When copper aluminum indium oxide (Cu$_3$Al$_2$InO$_6$) in C2/m is calculated with GGA-PBEsol, the Voigt–Reuss–Hill shear modulus is 64.77 GPa, the aggregate Young's modulus Y (VRH) is 171.7 GPa, the largest normal-mode wavenumber at the simulation cell's Brillouin-zone center is 725.5 cm^-1, the mixing energy relative to CuAlO$_2$ and CuInO$_2$ in the R$\bar{3}$m structure is 38.23 meV per atom, the Poisson's ratio (Voigt–Reuss–Hill average) is 0.325 and the isotropic aggregate V$_P$ is 6.629 km s⁻¹.
We ran PET-OMAD-S (machine-learned potential) on ZrTaCN in P4/mmm and found that its Voigt–Reuss–Hill shear modulus is 140.4 GPa, its aggregate Young's modulus Y (VRH) is 358.9 GPa, its elastic constant C$_{11}$ is 466.7 GPa, its elastic constant C$_{12}$ is 251.8 GPa, its elastic constant C$_{13}$ is 109.7 GPa and its elastic constant C$_{33}$ is 554.3 GPa.
Measurements on AlNi (Pm-3m) find a shear modulus of 70 GPa (single crystal, aggregate average of measured single-crystal constants), a Young's modulus of 206 GPa (B2) and a Poisson's ratio of 0.313 (polycrystal, 295 K). We ran PET-OMAD-S (machine-learned potential) on CsCl-type AlNi and found that its Voigt–Reuss–Hill shear modulus is 61.54 GPa, its aggregate Young's modulus Y (VRH) is 163.1 GPa, its Poisson's ratio (Voigt–Reuss–Hill average) is 0.325, its isotropic aggregate V$_P$ is 6.262 km s⁻¹, its isotropic aggregate V$_S$ is 3.186 km s⁻¹ and its Debye temperature derived from elastic moduli is 467.8 K.
When NaCl-type CaSe is calculated with DFT-LDA, the Voigt–Reuss–Hill shear modulus is 37.59 GPa, the aggregate Young's modulus Y (VRH) is 92.53 GPa, the elastic constant C$_{11}$ is 132.8 GPa, the elastic constant C$_{12}$ is 19.51 GPa, the elastic constant C$_{44}$ is 28.41 GPa and the Poisson's ratio (Voigt–Reuss–Hill average) is 0.231.
When beryllium zirconium silicide (BeZrSi) in P6$_3$/mmc is calculated with GGA-PBEsol, the Voigt–Reuss–Hill shear modulus is 122.6 GPa, the aggregate Young's modulus Y (VRH) is 287.6 GPa, the elastic constant C$_{11}$ is 314.9 GPa, the elastic constant C$_{12}$ is 68.54 GPa, the elastic constant C$_{13}$ is 80.97 GPa and the elastic constant C$_{33}$ is 237.0 GPa.
When titanium niobium boride (TiNbB) in P3m1 is calculated with PET-MAD-S 1.6 (machine-learned potential), the Voigt–Reuss–Hill shear modulus is 60.48 GPa, the aggregate Young's modulus Y (VRH) is 158.8 GPa, the elastic constant C$_{11}$ is 283.5 GPa, the elastic constant C$_{12}$ is 87.64 GPa, the elastic constant C$_{13}$ is 68.07 GPa and the elastic constant C$_{33}$ is 263.4 GPa.
Experimentally, unstrained BP (F-43m) has a shear modulus of 157 GPa (polycrystal, derived from nanoindentation modulus and X-ray bulk modulus) and a Young's modulus of 362 GPa (polycrystal, nanoindentation). We ran GGA-PBEsol on wurtzite BP in P63mc (+3% uniaxial strain along [0001]) and found that its Voigt–Reuss–Hill shear modulus is 158.1 GPa, its aggregate Young's modulus Y (VRH) is 352.2 GPa, its elastic constant C$_{11}$ is 400.9 GPa, its elastic constant C$_{12}$ is 56.95 GPa and its elastic constant C$_{13}$ is 14.76 GPa.
When cristobalite-like BO$_4$P is calculated with GGA-PBEsol, the Voigt–Reuss–Hill shear modulus is 59.33 GPa, the aggregate Young's modulus Y (VRH) is 131.6 GPa, the elastic constant C$_{11}$ is 144.6 GPa, the elastic constant C$_{12}$ is -38.76 GPa and the elastic constant C$_{13}$ is 42.91 GPa.
When BIn$_3$N$_4$ in P$\bar{4}$3m is calculated with GGA-PBEsol, the Voigt–Reuss–Hill shear modulus is 79.79 GPa, the aggregate Young's modulus Y (VRH) is 207.4 GPa, the largest normal-mode wavenumber at the simulation cell's Brillouin-zone center is 684.8 cm^-1, the mixing energy relative to BN and InN in the F$\bar{4}$3m structure is 298.7 meV per atom, the Poisson's ratio (Voigt–Reuss–Hill average) is 0.300 and the isotropic aggregate V$_P$ is 6.366 km s⁻¹.
We ran PET-OMat-S (machine-learned potential) on the Li-Cu-Pb compound Li$_2$CuPb in F$\bar{4}$3m and found that its Voigt–Reuss–Hill shear modulus is 24.28 GPa, its aggregate Young's modulus Y (VRH) is 61.70 GPa, its elastic constant C$_{11}$ is 58.94 GPa, its elastic constant C$_{12}$ is 37.77 GPa, its elastic constant C$_{44}$ is 41.89 GPa and its Poisson's ratio (Voigt–Reuss–Hill average) is 0.271.
When Al$_3$N$_2$P in I$\bar{4}$m2 is calculated with GGA-PBEsol, the Voigt–Reuss–Hill shear modulus is 70.90 GPa, the aggregate Young's modulus Y (VRH) is 183.2 GPa, the elastic constant C$_{11}$ is 271.4 GPa, the elastic constant C$_{12}$ is 62.99 GPa, the elastic constant C$_{13}$ is 124.5 GPa and the elastic constant C$_{33}$ is 164.4 GPa.
When Hf2Li in I4/mmm is calculated with PET-OMat-S (machine-learned potential), the Voigt–Reuss–Hill shear modulus is 28.73 GPa, the aggregate Young's modulus Y (VRH) is 70.22 GPa, the elastic constant C$_{11}$ is 132.9 GPa, the elastic constant C$_{12}$ is 35.61 GPa, the elastic constant C$_{13}$ is 33.46 GPa and the elastic constant C$_{33}$ is 29.13 GPa.
We ran PET-OMAD-S (machine-learned potential) on Cu3Au-type TiZn$_3$ and found that its Voigt–Reuss–Hill shear modulus is 49.04 GPa, its aggregate Young's modulus Y (VRH) is 125.0 GPa, its elastic constant C$_{11}$ is 126.3 GPa, its elastic constant C$_{12}$ is 75.54 GPa, its elastic constant C$_{44}$ is 76.03 GPa and its Poisson's ratio (Voigt–Reuss–Hill average) is 0.275.
Experiment gives AgI (P63mc) a shear modulus of 4.4 GPa (β), a Young's modulus of 12 GPa (β), a C11 of 29.3 GPa (wurtzite, 298 K), a C12 of 21.3 GPa (wurtzite, 298 K) and a C13 of 19.6 GPa (wurtzite, 298 K). We ran GGA-PBEsol on β-AgI in P6$_3$mc and found that its Voigt–Reuss–Hill shear modulus is 6.38 GPa, its aggregate Young's modulus Y (VRH) is 18.03 GPa, its elastic constant C$_{11}$ is 42.89 GPa, its elastic constant C$_{12}$ is 30.89 GPa and its elastic constant C$_{13}$ is 28.02 GPa.
When 2H-CuAlO2 in P63/mmc is calculated with PET-OMAD-S (machine-learned potential), the Voigt–Reuss–Hill shear modulus is 76.60 GPa, the aggregate Young's modulus Y (VRH) is 201.2 GPa, the elastic constant C$_{11}$ is 293.5 GPa, the elastic constant C$_{12}$ is 80.44 GPa, the elastic constant C$_{13}$ is 93.28 GPa and the elastic constant C$_{33}$ is 570.5 GPa.
In the lab, WSe2 (P63/mmc) shows a Young's modulus of 258.6 GPa (monolayer). When 3R-WSe2 in R3m is calculated with rev-vdW-DF2, the Voigt–Reuss–Hill shear modulus is 35.01 GPa, the aggregate Young's modulus Y (VRH) is 85.04 GPa, the elastic constant C$_{11}$ is 191.2 GPa, the elastic constant C$_{12}$ is 39.06 GPa and the elastic constant C$_{13}$ is 13.98 GPa.
When Cd2SeS in Cm is calculated with PET-OMAD-S (machine-learned potential), the Voigt–Reuss–Hill shear modulus is 15.49 GPa, the aggregate Young's modulus Y (VRH) is 42.49 GPa, the largest normal-mode wavenumber at the simulation cell's Brillouin-zone center is 272.9 cm^-1, the mixing energy relative to CdSe and CdS in the P63mc structure is 5.434 meV per atom, the Poisson's ratio (Voigt–Reuss–Hill average) is 0.372 and the isotropic aggregate V$_P$ is 3.790 km s⁻¹.
We ran GGA-PBEsol on AlBaHSi in P3m1 (under uniaxial strain of -1.6% in the [0001] direction) and found that its Voigt–Reuss–Hill shear modulus is 42.54 GPa, its aggregate Young's modulus Y (VRH) is 101.5 GPa, its elastic constant C$_{11}$ is 138.8 GPa, its elastic constant C$_{12}$ is 33.08 GPa and its elastic constant C$_{13}$ is 29.90 GPa.
We ran GFN1-xTB (tight binding) on GeSiSn$_2$ in P$\bar{4}$m2 and found that its Voigt–Reuss–Hill shear modulus is 15.83 GPa, its aggregate Young's modulus Y (VRH) is 43.96 GPa, its elastic constant C$_{11}$ is 82.78 GPa, its elastic constant C$_{12}$ is 60.32 GPa, its elastic constant C$_{13}$ is 55.31 GPa and its elastic constant C$_{33}$ is 84.05 GPa.
We ran GGA-PBEsol on GaHSiSr in P3m1 and found that its Voigt–Reuss–Hill shear modulus is 45.32 GPa, its aggregate Young's modulus Y (VRH) is 106.9 GPa, its elastic constant C$_{11}$ is 154.6 GPa, its elastic constant C$_{12}$ is 36.01 GPa and its elastic constant C$_{13}$ is 24.41 GPa.
When Al$_2$CNNb$_4$ in P$\bar{3}$m1 is calculated with PET-MAD-S 1.6 (machine-learned potential), the Voigt–Reuss–Hill shear modulus is 113.2 GPa, the aggregate Young's modulus Y (VRH) is 280.4 GPa, the elastic constant C$_{11}$ is 313.9 GPa, the elastic constant C$_{12}$ is 102.4 GPa, the elastic constant C$_{13}$ is 120.7 GPa and the elastic constant C$_{33}$ is 295.4 GPa.
When layered LiRhO2 in R-3m is calculated with GGA-PBEsol, the Voigt–Reuss–Hill shear modulus is 50.70 GPa, the aggregate Young's modulus Y (VRH) is 134.7 GPa, the elastic constant C$_{11}$ is 259.7 GPa, the elastic constant C$_{12}$ is 121.8 GPa and the elastic constant C$_{13}$ is 75.19 GPa.
In experiments on YCu (Pm-3m), the C11 is 113.4 GPa (300 K, experiment quoted from Morris et al. 2004), the C12 is 48.4 GPa (300 K, experiment quoted from Morris et al. 2004) and the C44 is 32.3 GPa (300 K, experiment quoted from Morris et al. 2004). We ran PET-OMAD-S (machine-learned potential) on YCu in Pm-3m and found that its Voigt–Reuss–Hill shear modulus is 33.67 GPa, its aggregate Young's modulus Y (VRH) is 87.45 GPa, its elastic constant C$_{11}$ is 111.9 GPa, its elastic constant C$_{12}$ is 52.62 GPa, its elastic constant C$_{44}$ is 36.68 GPa and its largest normal-mode wavenumber at the simulation cell's Brillouin-zone center is 167.6 cm^-1.
We ran PET-OMAD-S (machine-learned potential) on lead germanide (PbGe) in F$\bar{4}$3m and found that its Voigt–Reuss–Hill shear modulus is 10.57 GPa, its aggregate Young's modulus Y (VRH) is 29.09 GPa, its elastic constant C$_{11}$ is 45.69 GPa, its elastic constant C$_{12}$ is 35.67 GPa, its elastic constant C$_{44}$ is 17.34 GPa and its Poisson's ratio (Voigt–Reuss–Hill average) is 0.376.